DFT results

Compound; Space group; Case; Theory; Remark; Result; measured
Pb3CaBa2O9; P-3m1, No. 164; -; SevenNet-0 (machine-learned potential); -; lowest zone-center optical phonon frequency (negative if imaginary) -183.0 cm-1; -
SiSn; P63mc; -; GFN1-xTB (tight binding); -; incompressibility 64 GPa; -
wurtzite InAs; -; +1% biaxial strain in the (0001) plane, other dimensions held; r2SCAN; -; "E_strain 2.278 meV atom⁻¹; mean biaxial stress (tension positive) 1.345 GPa"; -
ordered Ga0.5Al0.5N; R3m, No. 160; -; HSE06@PBE; -; computed band gap 3.80 eV; -
Rh3Ag3Sb2; P4mm; -; PBEsol; -; "crystallographic density Dx 10.91 g cm⁻³; mean nearest-neighbour distance 2.759 Å; a 4.023 Å; c 8.235 Å; mean distance between the Rh site and its first-shell neighbors 2.798 Å"; -
BiInNi2; Pmn2_1, No. 31; +4.5% biaxial strain in the (010) plane; PBE; -; relative change in the (010) interplanar spacing -6.127 %; -
SnPbO2; -; two-dimensional crystal, +1% biaxial strain in its plane; LAK; -; computed band gap 2.58 eV; -
Mn2HgCdS4; P3m1, No. 156; on the lattice of CdHgZn2S4; PBEsol; -; "mean nearest-neighbour distance 2.400 Å; average distance from the Mn site to its 4 nearest neighbors 2.375 Å"; -
fcc Al; -; -; PBE+D3(BJ); -; atomic volume 15.8 Å3/atom; volume = 16.60 Å³/atom (diffraction)
Ti2Ba2Se3Te3; P-6m2, No. 187; -; MACE-MPA-0 (machine-learned potential); -; lowest zone-center optical phonon frequency (negative if imaginary) -35.17 cm-1; -
PdCo4Mn5; P4/m, No. 83; -; PBEsol; -; magnetization M 2.10 Bohr magnetons per atom; -
hexagonal epsilon-NbN; -; -; PET-OMAD-S (machine-learned potential); -; heat of formation -1.16 eV atom⁻¹; NbN (phase not stated): formation enthalpy = -59 kcal/mol (298 K)
V2TiHfO8; Cm, No. 8; +2.4% biaxial strain in the (010) plane; PET-OMat-S (machine-learned potential); -; "E_strain 12.74 meV atom⁻¹; mean biaxial stress (tension positive) 6.410 GPa"; -
AlB7N8; Fmm2; -; GFN1-xTB (tight binding); doubtful: it relaxed to a cell whose proportions differ from the given one's by over 8%; atomic volume 10.4 Å3/atom; -
MoTiHf2Si4; Pmmm, No. 47; at 12 GPa; PBE; -; near-Fermi-level density of states (DOS, window half-width ≈ 0.2 eV) 0.612 states/eV per atom; -
GeSiO4; C2; +1.5% uniaxial strain along [100]; PBE+D3; -; computed band gap 4.28 eV; -